formula & symmetry & system & measured & method & remark & result \\
\hline
GdTeSe2O & P4/nmm & on the lattice of LaTeSe2O & - & DFT (PBEsol) & - & mean distance to the nearest neighbour 2.543 Å; mean distance from the Gd site to its 4 nearest neighbours 2.320 Å \\
Ru-Rh-Al compound Ru$_{2}$RhAl$_{3}$ & Cmmm & - & - & r²SCAN+rVV10 & - & density of states within about 0.2 eV of the Fermi level 0.607 states/eV per atom \\
barium gold silver germanide BaAuAgGe$_{2}$ & I$\bar{4}$m2 & - & - & DFT (PBEsol) & - & phonon-limited resistivity at 300 K 18.9 μΩ cm \\
CsCl-type ScAg & - & - & a = 3.412 Å (CsCl type, 298 K) & DFT (PBEsol) & - & lattice constant a 3.383 Å; density 6.552 g/cm³; mean distance to the nearest neighbour 2.930 Å; mean distance from Sc to its 8 nearest neighbours 2.930 Å \\
lithium zinc gallium selenide LiZn$_{2}$GaSe$_{4}$ & I$\bar{4}$2m & - & - & r2SCAN meta-GGA & - & hole mass (harmonic mean over directions) 0.421 m_e \\
BeZn$_{4}$SeTe$_{4}$ & Imm2 & +0.5% biaxial strain parallel to (100) & - & r2SCAN meta-GGA & - & energy relative to the unstrained cell 0.449 meV/atom; mean in-plane stress, positive in tension 0.546 GPa \\
CuInSiTe4 & I-4 & - & - & SevenNet-0 (machine-learned potential) & - & volume 31.8 Å³/atom \\
ScRhIn5 & P4/mmm & - & - & r2SCAN meta-GGA & - & formation energy -0.46 eV/atom \\
Ta-Co compound Ta$_{2}$Co & I4/mcm & -1% biaxial strain parallel to (110) & - & DFT (PBEsol) & - & energy relative to the unstrained cell 3.154 meV/atom; mean in-plane stress, positive in tension -3.370 GPa \\
zinc gallium aluminum oxide Zn$_{2}$GaAl$_{3}$O$_{8}$ & R$\bar{3}$m & +1.2% biaxial strain parallel to (0001) & - & B3PW91 & - & calculated band gap 5.61 eV \\
TaAgAl & Imma & - & - & r2SCAN meta-GGA & without LO-TO splitting & highest zone-center phonon frequency 474 cm-1 \\
4H-germanium & - & - & Ge (diamond cubic, Fd-3m): highest zone-centre phonon 300.5 cm⁻¹ (300 K, micro-Raman spectroscopy) & DFT-LDA & without LO-TO splitting & highest zone-center phonon frequency 289 cm-1 \\
SrZnTeO$_{5}$ & C2/c & - & - & EV93 & - & mean electron effective mass 0.38 m_e \\
V$_{2}$NAs & P6$_{3}$/mmc & - & - & optB88-vdW & - & density of states within about 0.2 eV of the Fermi level 0.857 states/eV per atom \\
YCaGe2 & Amm2 & - & - & DFT (PBEsol) & - & volume 22.8 Å³/atom \\
calcium cobalt oxide Ca$_{2}$Co$_{2}$O$_{5}$ & Ima2 & - & - & v2-sregTM & not the ground state & net magnetic moment 0.67 μB/atom \\
lutetium scandium boride Lu$_{3}$ScB$_{8}$ & P6/mmm & (11$\bar{2}$0) in-plane biaxial strain of +2%, no out-of-plane cell relaxation & - & vdW-DF-cx & - & calculated band gap 0.00 eV \\
AgHS & Aem2 & +1.5% biaxial strain parallel to (100) & - & DFT-LDA & doubtful: it relaxed to a cell whose proportions differ from the given one's by over 8% & calculated smallest direct gap 2.140 eV \\
zirconium tungsten nitride Zr$_{2}$WN$_{3}$ & Immm & - & - & DFT (PBEsol) & - & volume 11.1 Å³/atom \\
Sr$_{6}$S$_{5}$Se & C2/m & - & - & HSE06 hybrid DFT & - & formation energy -2.32 eV/atom \\
hafnium zinc nitride Hf$_{2}$ZnN & R$\bar{3}$m & - & - & DFT (PBEsol) & - & phonon-limited resistivity at 300 K 25.6 μΩ cm \\
YMg5Pd3Zn3 & Imm2 & - & - & DFT (PBEsol) & - & formation energy -0.41 eV/atom \\
bismuth telluride & C2/m & - & Bi2Te3 (R-3m): volume 33.87 Å³/atom (diffraction) & r²SCAN+D3(BJ) & - & volume 35.6 Å³/atom \\
potassium rubidium yttrium iodide K$_{2}$RbYI$_{6}$ & R3 & - & - & r2SCAN meta-GGA & doubtful: two programs disagree under PBEsol & mean electron effective mass 3.43 m_e \\
magnesium mercury telluride MgHgTe$_{2}$ & P$\bar{4}$m2 & - & - & WC & - & volume 34.3 Å³/atom \\
montroydite (mercury(II) oxide) & - & - & band gap 2.2 eV & HSE06+D3 & doubtful: two programs disagree under rVV10 & calculated band gap 2.59 eV \\
sodium titanium fluoride Na$_{3}$TiF$_{7}$ & R3m & - & - & DFT (PBEsol) & - & bulk modulus 39 GPa \\
cubic manganese hexafluorozirconate & - & - & - & HSE06 hybrid DFT & - & volume 17.6 Å³/atom \\
fcc copper & - & +1% biaxial strain parallel to (110) & unstrained Cu (Fm-3m): density 8.933 g/cm³ (polycrystal, drawn wire) & r2SCAN meta-GGA & - & density 9.122 g/cm³; mean distance to the nearest neighbour 2.509 Å; shortest distance from Cu to its first shell of neighbours 2.509 Å; longest distance from Cu to its first shell of neighbours 2.553 Å; strain normal to the (110) plane -0.749 % \\
cesium chloride CsCl$_{2}$ & I4/mmm & - & - & DFT (PBEsol) & - & volume 37.6 Å³/atom \\
strontium zirconium aluminum oxide Sr$_{2}$ZrAlO$_{6}$ & Fm$\bar{3}$m & - & - & r2SCAN meta-GGA & - & density 5.178 g/cm³; mean distance to the nearest neighbour 2.094 Å; lattice constant a 7.935 Å; mean distance from the Zr site to its 6 nearest neighbours 2.073 Å \\
dolomite-type BaB$_{2}$TiO$_{6}$ & R$\bar{3}$ & - & - & HSE06 hybrid DFT & - & formation energy -2.98 eV/atom \\